{"formula": "Y2AuMg", "sg": "Fm-3m, cubic", "xc": "mBEEF", "volume per atom [Å³/atom]": 24.7}
{"formula": "orthorhombic potassium aluminate", "case": "(001) plane strained biaxially by -1.6%", "xc": "DFT-PBEsol", "volume per atom [Å³/atom]": 14.0, "lab value": "unstrained KAlO2 (Pbca): volume 14.35 Å³/atom (diffraction)"}
{"formula": "C16H16N2S4", "sg": "P-1, triclinic", "case": "at a pressure of 4 GPa", "xc": "r2SCAN+D3(BJ)-ATM", "volume per atom [Å³/atom]": 8.8}
{"formula": "ZrTa3C4", "sg": "C2/m, monoclinic", "case": "ε_[100] = -1.6%, uniaxial", "xc": "DFT-r2SCAN", "volume per atom [Å³/atom]": 11.5}